Calculated properties

[hybrid DFT (HSE06)] InAlP2 (Pmmn): volume per atom = 18 A^3/atom
[DFT (r2SCAN)] Ag2GeHgSe3Te (Cm, No. 8): lattice parameter a = 8.616 Å, lattice constant b = 8.451 Å, c = 7.423 Å, volumetric mass density = 6.362 g/cc, mean NN distance = 2.519 Å, ∠(a, c) of the conventional cell = 124.5 deg
[DFT (PBEsol)] Cu2GeS2Se (Imm2, No. 44): lowest ω_opt(Γ) (< 0 if imaginary) = 67.54 cm⁻¹, direction-averaged lattice contribution to the thermal conductivity at 300 K = 7.009 W m⁻¹ K⁻¹, average lattice thermal conductivity of the isotopically pure crystal at 300 K = 7.098 W m⁻¹ K⁻¹
[PET-OMat-S (machine-learned potential)] Br6InSeTl (I-4, No. 82): volume per atom = 34 A^3/atom
[HSE06+D3] sulfurous anhydride (P2_1, No. 4), at 3 gigapascals: lowest ω_opt(Γ) (< 0 if imaginary) = 69.77 cm⁻¹
[hybrid DFT (HSE06)] AsAuLa (I4_1md, No. 109): volume per atom = 24 A^3/atom
[M06] CdMg5O6 (P2/m, No. 10): calculated energy gap = 5.4 eV
[rev-vdW-DF2] AsLaNi2Sb (Cmcm, No. 63): electronic density of states near the Fermi level (within about 0.2 eV) = 0.412 states/eV per atom
[DFT (PBEsol)] F5Fr2Zn (P4/mmm, No. 123) (remark: without LO-TO splitting): highest optical phonon frequency at Γ = 452 cm⁻¹
[hybrid DFT (HSE06)] Be2Hg4TeSe5 (Cm) (remark: without LO-TO splitting): highest optical phonon frequency at Γ = 488 cm⁻¹
[PBEsol+DMFT] Rh3SiZr2 (R-3m, No. 166): largest persistent d-electron local moment in the paramagnet = 0.031 μB, largest instantaneous d-shell magnetic moment = 1.222 μB, quasiparticle mass enhancement = 1.036
[DFT (r2SCAN)] B2Cr2In (Cmmm, No. 65), uniaxially strained by +4.5% along [010] (remark: without LO-TO splitting): highest optical phonon frequency at Γ = 910 cm⁻¹
[r2SCAN+D3(BJ)] La2Mg (Cmcm, No. 63), +1% equibiaxial strain in (001), other strain components zero: electronic density of states near the Fermi level (within about 0.2 eV) = 1.115 states/eV per atom
[MACE-MPA-0 (machine-learned potential)] Bi2EuK3S6 (C2/m, No. 12): GH = 22.98 GPa, aggregate Young's modulus Y (VRH) = 56.59 GPa, Hill-averaged Poisson ratio = 0.231, longitudinal wave velocity of the polycrystalline aggregate = 3.883 km/s, transverse acoustic velocity vT in polycrystalline form = 2.295 km/s, ΘD (elastic) = 249.6 K
[WC] A15 SnTa3: electronic density of states near the Fermi level (within about 0.2 eV) = 1.224 states/eV per atom
[HSE12s] Ga3MoNbTi3 (P4mm, No. 99): calculated energy gap = 0.0 eV
[r2SCAN+rVV10] Ni2Pt7 (P-31m, No. 162): calculated energy gap = 0.0 eV
[HSEsol+SOC] CGeSi2 (P3m1, No. 156), (0001) plane strained biaxially by +2.4%: electronic density of states near the Fermi level (within about 0.2 eV) = 0.110 states/eV per atom
[hybrid DFT (HSE06)] CuYO2 (C2/m): lattice parameter a = 3.523 Å, c = 17.12 Å, volumetric mass density = 4.995 g/cc, mean NN distance = 1.939 Å, mean nearest-neighbour (NN) distance of yttrium for a coordination number of 6 = 2.279 Å
[hybrid DFT (HSE06)] BiCa2OSbSr2 (I4mm, No. 107), uniaxially strained by +1% along [001]: calculated energy gap = 1.4 eV
[DFT (LDA)] Ge3P4 (P-43m, No. 215) (remark: doubtful: it includes the strain energy of another functional's geometry): ΔEf = 0.0 eV/atom
[hybrid DFT (HSE06)] OsTeTi (F-43m, No. 216): calculated energy gap = 1.4 eV
[DFT (PBEsol)] F6PdPt (R-3, No. 148), uniaxially strained by -1% along [0001]: volume per atom = 13 A^3/atom [measured: unstrained F6PdPt (R-3): volume 13.11 Å³/atom (diffraction)]
[DFT (PBEsol)] P5Ta3 (Cmcm, No. 63), (010) plane strained biaxially by -1.5% (remark: doubtful: this method may have relaxed the cell to another structure than the given one): electronic density of states near the Fermi level (within about 0.4 eV) = 0.440 states/eV per atom, E_strain = 4.891 meV per atom, avg. in-plane stress (+ = tension) = -2.901 GPa
[DFT (r2SCAN)] CuNiW2 (P4/mmm, No. 123): electron-phonon resistivity at 300 K = 21 μΩ·cm
[DFT (r2SCAN)] Ge2Si2Ti3W (Pmmm, No. 47): volumetric mass density = 7.262 g/cc, mean NN distance = 2.577 Å, lattice parameter a = 3.561 Å, lattice constant b = 4.528 Å, c = 7.499 Å, avg. NN distance at the W site (12 neighbors) = 2.805 Å
[hybrid DFT (HSE06)] Ag4ScTa3 (I4mm, No. 107): elastic stiffness constant C33 = 171.5 GPa, elastic stiffness constant C44 = 90.44 GPa, Hill-averaged Poisson ratio = 0.341, longitudinal wave velocity of the polycrystalline aggregate = 4.084 km/s, transverse acoustic velocity vT in polycrystalline form = 2.007 km/s, ΘD (elastic) = 255.9 K
[HSE03] zinc-blende beryllium monosulfide: calculated minimum direct band gap = 6.609 eV
[hybrid DFT (HSE06)] ordered W1.5Mo1.5Ru (P-4m2, No. 115): volume per atom = 15 A^3/atom
[optB88-vdW] ordered Cd0.5Hg0.5Se (P3m1, No. 156): ΔEf = -0.4 eV/atom
[DFT (PBEsol)] Lu3GaC2F4 (Cm): calculated energy gap = 1.2 eV
[MACE-MPA-0 (machine-learned potential)] BGa3NP3 (Cm, No. 8): lowest ω_opt(Γ) (< 0 if imaginary) = 75.44 cm⁻¹